Computed values

Ca3MoO6 (R-3, #148), sulfur-for-oxygen substitution (SO) (site 1 of 2), 1 out of 24 by DD-r²SCANH -> calculated largest energy gap near the Fermi level 4.181 eV, calculated energy gap between occupied and unoccupied states 4.181 eV
Ca5MnP4 (Cm, #8), neutral manganese on the calcium site (MnCa) (site 3 of 5), 30-atom host supercell by r2SCAN (remark: not the ground state) -> calculated largest energy gap near the Fermi level 0.695 eV, calculated energy gap between occupied and unoccupied states 0.695 eV
In4GaAlP6 (P3m1, #156) by HSE06 -> calculated largest energy gap near the Fermi level 1.510 eV, calculated energy gap between occupied and unoccupied states 1.510 eV
BSF (P2_1/m, #11), neutral sulfur self-interstitial (S_i), 24-atom host supercell by rVV10 -> calculated largest energy gap near the Fermi level 2.527 eV, calculated energy gap between occupied and unoccupied states 2.527 eV
BaRhO6I (P312, #149) by AM05 -> calculated largest energy gap near the Fermi level 1.511 eV, calculated energy gap between occupied and unoccupied states 1.511 eV
orthorhombic CdSnO3, gallium-for-tin substitution (GaSn), 1 out of 8 by LDA -> calculated largest energy gap near the Fermi level 0.871 eV, calculated energy gap between occupied and unoccupied states 0.000 eV [experiment: undoped CdSnO3 (Pnma): band gap 3.0 eV (powder)]
SrMn2Sb2 (P-3m1, #164) by HSE06 -> calculated largest energy gap near the Fermi level 0.900 eV, calculated energy gap between occupied and unoccupied states 0.900 eV, maximum spin magnetic moment on a single atom 4.407 μ_B
BeV2O6 (C2, #5), nitrogen-for-oxygen substitution (N_O) (site 3 of 3), 2.78% N substitution by HSE06 (remark: doubtful: the cell isn't fully relaxed) -> calculated largest energy gap near the Fermi level 2.711 eV, calculated energy gap between occupied and unoccupied states 2.711 eV, net magnetic moment of the simulation cell (spin only) 1 μ_B, maximum spin magnetic moment on a single atom 0.700 μ_B
Ga8Se3S5 (P1) by HSE06+D3(BJ) -> calculated largest energy gap near the Fermi level 2.174 eV, calculated energy gap between occupied and unoccupied states 2.174 eV
CdIn2O4 (I4_1/amd, #141) by HISS -> calculated largest energy gap near the Fermi level 3.584 eV, calculated energy gap between occupied and unoccupied states 3.584 eV
Sr2B2S5 (P1), K substituting for Sr (8-fold site), 1 in 8 by HSE06 -> calculated largest energy gap near the Fermi level 2.473 eV, calculated energy gap between occupied and unoccupied states 1.065 eV, net magnetic moment of the simulation cell (spin only) 1 μ_B, maximum spin magnetic moment on a single atom 0.250 μ_B
AgCdAlTe3 (Cm, #8), tin-for-aluminum substitution (SnAl), 1 out of 6 by rMS-RPBEl -> calculated largest energy gap near the Fermi level 0.419 eV, calculated energy gap between occupied and unoccupied states 0.000 eV